The (11-20) face of AsIMg2 (space group R3m) (11.2 Å thick film) was studied in PBE+D3 (remark: doubtful: it includes the strain energy of another functional's geometry), where its surface energy equals 0.43 J/m².
GeN8Si5 (space group Pm) was studied in PBE, where its computed max. energy gap near EF equals 4.067 eV and its computed HOMO-LUMO gap equals 4.067 eV.
The (11-20) face of zinc silicon nitride (space group R3m) (7.6 Å thick film) was studied in LDA, where its CBM depth below vacuum equals 4.51 eV.
A sheet of CdHgBr4 was studied in PBEsol, where its E_vac − E_VBM equals 7.11 eV.
BiSbTe3 (space group R3m) was studied in HSEsol, where its computed max. energy gap near EF equals 0.403 eV and its computed HOMO-LUMO gap equals 0.403 eV.
A molybdenum dopant on a hafnium site in HfSi4Ti (space group F222) (1 of 6 replaced) was studied in PET-OMAD-S (machine-learned potential), where its ΔE_sub equals -0.13 eV.
Within PBE, Sn substituting for In (site 1 of 2) in In2O3 (space group Pbca) (1 in 16) is found to have a computed max. energy gap near EF of 0.584 eV and a computed HOMO-LUMO gap of 0.000 eV. Measurements on undoped In2O3 (cubic, Ia-3) find a band gap of 2.8 eV (direct).
Within r2SCAN, a two-dimensional crystal of beta-gallium(II) sulfide (space group P6_3/mmc) (number of layers: 3) is found to have a computed bandgap of 2.15 eV. Measurements on GaS (2H hexagonal, P63/mmc) find a band gap of 2.7 eV (few layers, 5 layers, spectroscopic imaging ellipsometry).